First-principles data

According to r²SCAN, BaMg2Cd6 (No. 166) has a cell volume per atom of 25 Å³/atom.

According to GGA-PBE, YHg3 (No. 194) has a cell volume per atom of 24 Å³/atom. In the lab, it shows a volume of 22.56 Å³/atom (diffraction).